Calculated properties

tarbuttite (Zn2(PO4)(OH)); HSE06; theoretical smallest direct gap 5.50 eV
Cu2GeTeS2 [Cc]; HSE06; theoretical smallest direct gap 1.29 eV; bandgap calculated with spin–orbit coupling (SOC) 1.14 eV
calcium manganese fluoride CaMn2F6 [P-31m]; HSE06; theoretical smallest direct gap 5.06 eV
lithium lead fluoride LiPbF3 [R3c]; HSE06; theoretical smallest direct gap 5.67 eV
manganese gallium sulfide MnGa2S4 [I-4]; HSE06; theoretical smallest direct gap 3.52 eV; bandgap calculated with spin–orbit coupling (SOC) 3.51 eV [experiment: band gap 3.47 eV (single crystal, in the basal plane, spectroscopic ellipsometry)]
scandium gallium oxide Sc3GaO6 [Ia-3]; HSE06; theoretical smallest direct gap 4.43 eV
Cu2GeSe2S [Cmc2_1]; HSE06+D3; theoretical smallest direct gap 1.29 eV; bandgap calculated with spin–orbit coupling (SOC) 1.25 eV; crystallographic density Dx 5.46 g cm⁻³; energy above the convex hull of competing phases 24 meV atom⁻¹
Ag2CuPO4 [P1]; HSE06; theoretical smallest direct gap 2.22 eV
silver mercury sulfide AgHgS [C2/m]; HSE06; theoretical smallest direct gap 2.02 eV
zinc blende InP; HSE06; theoretical smallest direct gap 1.36 eV [experiment: band gap 1.35 eV (300 K)]
indium aluminum antimonide InAl4Sb5 [Imm2]; HSE06; theoretical smallest direct gap 1.68 eV
SbSiTe3 [R-3]; HSE06; theoretical smallest direct gap 0.98 eV [experiment: band gap 0.6 eV (powder, optical absorption edge)]